Simulation summary

AlF₅Pd [C2/c] was studied in r2SCAN, where its cell volume per atom equals 12.2 A^3/atom.
Within r2SCAN, Hf₂N₇Sc₆ [P4₃32] is found to have a cell volume per atom of 12.3 A^3/atom.
RhW [P4/mmm] was studied in r2SCAN, where its cell volume per atom equals 14.6 A^3/atom.
BaCuNaSe₂ [Fddd] was studied in r2SCAN, where its cell volume per atom equals 24.4 A^3/atom.
Ba₇EuO₂₄Ti₆Zr₂ [R3m] was studied in HSEsol, where its cell volume per atom equals 12.9 A^3/atom.
O₆PdSn₂Sr [Cmmm] was studied in r2SCAN+rVV10, where its cell volume per atom equals 13.0 A^3/atom.
Within r2SCAN+U, AuGe₇O₄₈V₁₆ [P1̄] is found to have a cell volume per atom of 10.2 A^3/atom.
Within r2SCAN+rVV10, As₆S₅ [P1] (spin polarization neglected) is found to have a cell volume per atom of 26.1 A^3/atom.
MgNb₂O₅ [Cmcm] was studied in r2SCAN, where its cell volume per atom equals 12.6 A^3/atom.
Al₂BeC₃₆Si₃₄ [Cm] was studied in r2SCAN, where its cell volume per atom equals 10.3 A^3/atom.
C₂HgS₂Ta₃ [R3̄m] was studied in r2SCAN, where its cell volume per atom equals 16.2 A^3/atom.
Within r2SCAN, Hf9Pd8Sn7 [F-43m] is found to have a cell volume per atom of 21.3 A^3/atom.
Experimentally, InS2Tl (P63/mmc) has a volume of 23.43 Å³/atom (diffraction). TlGaSe2-type InS₂Tl was studied in HSE06, where its cell volume per atom equals 29.4 A^3/atom.
Within r2SCAN, NbSTa [P4/nmm] is found to have a cell volume per atom of 17.3 A^3/atom.
IrO₆Y₃ [R3̄] was studied in r2SCAN+rVV10, where its cell volume per atom equals 13.2 A^3/atom.
Within r2SCAN+rVV10, GaGeSeSi₄ [P3̄m1] is found to have a cell volume per atom of 21.7 A^3/atom.